Simulation summary

DFT-LDA run on Y₂Se₂Te (Immm, no. 71) finished: cell volume per atom = 30 Å³ per atom
GFN1-xTB (tight binding) run on Pd (Fm-3m), +1.2% uniaxial strain along [110] finished: cell volume per atom = 16 Å³ per atom [measured: unstrained Pd (Fm-3m): volume 14.75 Å³/atom (diffraction)]
HSE run on magnesium mercury zinc sulfide (Mg₂HgZnS₄) (P3m1, no. 156), external pressure of 1 GPa finished: cell volume per atom = 22 Å³ per atom
r²SCAN-L run on La-Pt-Zn-Al compound LaPtZnAl₂ (I4mm, no. 107) finished: cell volume per atom = 20 Å³ per atom